Q: What does PET-OMat-S (machine-learned potential) give for GaP (gallium phosphide) (uniaxially strained by +1% along [110]) (remark: without LO-TO splitting)?
A: The ω$_{max}$(Γ) is 345 cm^-1.
When unstrained GaP (zincblende, F-43m) is measured, the highest zone-centre phonon is 365 cm⁻¹ (quoted experimental phonon frequency).

Task: estimate the PET-OMAD-S (machine-learned potential) result for SnSiGe$_2$ (#156) (+3% biaxial strain in (0001), no Poisson relaxation).
Answer: lowest optical phonon frequency at Γ (imaginary shown as negative) 55.88 cm^-1

Task: estimate the DFT (PBEsol) result for GaAlN$_2$ (#6) (-2.4% (010) biaxial strain).
Answer: longest Ga bond length in the first coordination shell 1.933 angstrom and strain along the (010) plane normal 1.750 %

Q: What does DFT (PBE) give for cubic strontium titanate (P = 8 GPa)?
A: The volume per atom is 11.7 A^3/atom.
In the lab, SrTiO3 (Pm-3m) at ambient pressure shows a volume of 11.85 Å³/atom (diffraction).

Q: What does PET-OMat-S (machine-learned potential) give for fluorite-type tin dioxide (#225)?
A: The volume per atom is 11.4 A^3/atom.
As measured, SnO2 (P42/mnm) has a volume of 11.92 Å³/atom (diffraction).

Q: What does PET-MAD-S 1.6 (machine-learned potential) give for GeSi$_5$N$_8$ (#166)?
A: The volume per atom is 8.5 A^3/atom.

Q: What does MS2 give for InGa$_3$Se$_3$S (#156) (-1% (0001) biaxial strain)?
A: The calculated lowest direct bandgap is 1.296 eV.

Task: estimate the DFT (PBE) result for HfSi$_5$N$_8$ (#82).
Answer: E$_f$ -0.93 eV atom⁻¹

Task: estimate the DFT (PBE) result for Ga$_2$Al$_3$P$_5$ (#119) (P = 1.5 GPa).
Answer: volume per atom 20.5 A^3/atom

Q: What does GFN1-xTB (tight binding) give for SnGe3 (P63mc) (+1% biaxial strain in the (0001) plane) (remark: without LO-TO splitting)?
A: The ω$_{max}$(Γ) is 238 cm^-1.

Task: estimate the DFT (PBEsol) result for Cd$_2$SSe (#166).
Answer: volume per atom 21.1 A^3/atom

Task: estimate the PW91 result for BiTaO$_4$ (bismuth tantalate) (#65).
Answer: E$_f$ -2.20 eV atom⁻¹